PW91 gives hexagonal HfN (hafnium nitride) in P6₃/mmc (+1% biaxial (0001) strain at constant perpendicular cell length) (remark: doubtful: it includes the strain energy of another functional's geometry) an energy relative to the unstrained cell of -6.183 meV/atom.
DFT-PBE predicts that rhombohedral Li₂TaNbS₆ (lithium tantalum niobium sulfide) in R3 ((0001) in-plane biaxial strain of -2%) (remark: doubtful) has a static permittivity of 77.5.
Measurements on Ga2S3 (Cc) at ambient pressure find a volume of 21.34 Å³/atom (294 K, diffraction). DFT (LDA) gives hexagonal Ga₂S₃ (gallium sulfide) in P6₁ (under 2 GPa pressure) a volume of 19.5 Å³ per atom.
MACE-MPA-0 (machine-learned potential) gives TiTaC2 in P4/mmm (+1% uniaxial strain along [100]) a lowest optical phonon at the zone centre (negative if imaginary) of 188.4 cm⁻¹.
Experiment gives Ba2CoWO6 (Fm-3m) an ordered moment of 2 μB (cubic double perovskite, rock-salt ordered, powder, for Co, 2 K, neutron diffraction). DFT-r2SCAN predicts that Ba2CoWO6 in Fm-3m has a density of states within about 0.2 eV of the Fermi level of 0.481 states/eV per atom, a spin polarisation near the Fermi level of -100 % and a largest spin moment on one atom of 2.695 μB.
DFT-PBEsol predicts that tetragonal intermetallic ZrCuPb₂ in P4/nmm ((001) in-plane biaxial strain of +3.6%) has a volume of 21.9 Å³ per atom.
DFT-PBEsol predicts that YScGaN3 in I4mm (remark: doubtful) has a mean electron mass of 0.26 electron masses.
DFT-r2SCAN predicts that monoclinic AsNb₃P₂ in Cm (Cm-ordered, unlike-pair fraction 25%) has a calculated band gap of 0.00 eV.
PET-MAD-S 1.6 (machine-learned potential) predicts that hexagonal WMoN₂ (tungsten molybdenum nitride) in P6̄m2 ((0001) in-plane biaxial strain of -1%) has an energy relative to the unstrained cell of 3.294 meV/atom and a mean in-plane stress, positive in tension of -5.511 GPa.
HSE06@PBE gives orthorhombic CaZrO₃ (calcium zirconium oxide) in Pnma a calculated smallest direct gap of 6.087 eV.
DFT-PBEsol predicts that rhombohedral As₅B₄In in R3m has an energy of formation of 0.09 eV per atom.
HSE06@PBE gives a two-dimensional (2D) nanosheet of WMo₂S₆ (tungsten molybdenum sulfide) a calculated smallest direct gap of 2.430 eV.
DFT (LDA) gives trigonal As₂In₃P in P3m1 (remark: doubtful) an elastic constant C44 of 24.95 GPa, a Poisson's ratio (Hill average) of 0.307, a Vickers hardness (empirical estimate) of 4.210 GPa, a longitudinal speed of sound in a polycrystal of 4.289 km/s, a transverse speed of sound in a polycrystal of 2.264 km/s and an elastic Debye temperature of 252.0 K.
DFT-PBE predicts that CdZn3O4 in Amm2 (+4.5% biaxial strain in the (001) plane) has an energy relative to the unstrained cell of 12.03 meV/atom and a mean in-plane stress, positive in tension of 3.133 GPa.
DFT-PBE predicts that Ir3Pt in Cmmm (+0.8% uniaxial strain along [100]) has a lattice constant a of 5.541 Å, a lattice constant b of 7.759 Å, a lattice constant c of 2.760 Å, a density of 21.60 g/cm³, a mean distance to the nearest neighbour of 2.754 Å and a shortest distance from Ir to its first shell of neighbours of 2.754 Å.
DFT-PBEsol predicts that monoclinic Mg₄ZrTiO₈ (magnesium zirconium titanium oxide) in C2/m (ε_[001] = +1.5%, uniaxial) has an energy relative to the unstrained cell of 1.868 meV/atom and a uniaxial stress, positive in tension of 3.701 GPa.